Simulation summary

Task: estimate the r2SCAN result for PrNiGe3 [I4mm].
Answer: cell volume per atom 19 Å³/atom

Measurements on CaSnO3 (Pnma) find a volume of 12.42 Å³/atom (diffraction).
Q: What does r2SCAN give for perovskite CaSnO3?
A: The cell volume per atom is 12 Å³/atom.

Task: estimate the r2SCAN result for Cs2Pt7 [P6/m].
Answer: cell volume per atom 30 Å³/atom

Q: What does r2SCAN give for SmNi4Si [Cmmm]?
A: The cell volume per atom is 14 Å³/atom.

Measurements on ThRu3B2 (P6/mmm) find a volume of 13.54 Å³/atom (diffraction).
Q: What does r2SCAN give for ThRu3B2 [P6/mmm]?
A: The cell volume per atom is 14 Å³/atom.

In the lab, Cs2PdCl4 (P4/mmm) shows a volume of 36.76 Å³/atom (diffraction).
Q: What does r2SCAN+rVV10 give for Cs2PdCl4 [I4/mmm]?
A: The cell volume per atom is 36 Å³/atom.

Q: What does r2SCAN+rVV10 give for Tl2SiSe3 [P-1]?
A: The cell volume per atom is 29 Å³/atom.

Q: What does r2SCAN give for Nb4VSn2Si [I4/mcm]?
A: The cell volume per atom is 18 Å³/atom.

Q: What does optB86b-vdW give for Bi2ZrO4Cl2 [I4/mmm]?
A: The cell volume per atom is 16 Å³/atom.

Q: What does r2SCAN give for NaNi2Si2 [I4/mmm]?
A: The cell volume per atom is 14 Å³/atom.

Experiment gives K3NaCr2O8 (P-3m1) a volume of 15.97 Å³/atom (diffraction).
Q: What does r2SCAN give for glaserite-type K3NaCr2O8?
A: The cell volume per atom is 16 Å³/atom.

As measured, MgO (Fm-3m) has a volume of 9.33 Å³/atom (diffraction).
Task: estimate the r2SCAN result for MgO [P6_3/mmc].
Answer: cell volume per atom 9 Å³/atom

Task: estimate the r2SCAN result for PON [I-4m2].
Answer: cell volume per atom 13 Å³/atom

When KCu3S2 (C2/m) is measured, the volume is 18.23 Å³/atom (diffraction).
Q: What does r2SCAN give for KCu3S2 [C2/m]?
A: The cell volume per atom is 18 Å³/atom.

Q: What does r2SCAN give for LuIr2B2 [Fddd]?
A: The cell volume per atom is 14 Å³/atom.

When LaBO3 (Pnma) is measured, the volume is 12.52 Å³/atom (diffraction).
Q: What does r2SCAN+rVV10 give for LaBO3 [R-3c]?
A: The cell volume per atom is 14 Å³/atom.